At the DFT (PBE) level, InRh$_{2}$La (#225) shows a volume of 20.0 Å³ per atom.
According to DFT (r2SCAN), NaSbB$_{2}$O$_{6}$ (#148) has a volume of 10.7 Å³ per atom.
At the DFT (PBE) level, β-CrO$_{2}$H (#58) shows a volume of 7.8 Å³ per atom. Experiment gives CrO2H (Pmn21) a volume of 7.82 Å³/atom (diffraction).
According to r²SCAN+rVV10, VNaCs$_{2}$Cl$_{6}$ (#225) has a volume of 26.9 Å³ per atom. As measured, VNaCs2Cl6 (Fm-3m) has a volume of 27.72 Å³/atom (296 K, diffraction).
According to DFT (r2SCAN), Sn$_{4}$CaCs$_{2}$ (#63) (spin polarisation off) has a volume of 47.3 Å³ per atom.
At the r²SCAN+rVV10 level, MnKAs (#129) shows a volume of 24.2 Å³ per atom.
According to r²SCAN+U, Ti$_{2}$Cu$_{3}$F$_{14}$ (#2) has a volume of 16.2 Å³ per atom.
According to DFT (PBE), Mg$_{7}$Dy (#229) has a volume of 24.3 Å³ per atom.
According to DFT (r2SCAN), AgCoF5 (C2/c) has a volume of 13.7 Å³ per atom. In the lab, it shows a volume of 13.41 Å³/atom (293 K, diffraction).
At the DFT (r2SCAN) level, EuSbO$_{4}$ (#13) shows a volume of 13.3 Å³ per atom.
At the DFT (r2SCAN) level, Zn$_{6}$Ni$_{8}$Ca$_{7}$Ge$_{8}$ (#225) shows a volume of 17.7 Å³ per atom.
At the DFT (r2SCAN) level, Sn$_{4}$NiLa$_{2}$ (#38) shows a volume of 26.4 Å³ per atom.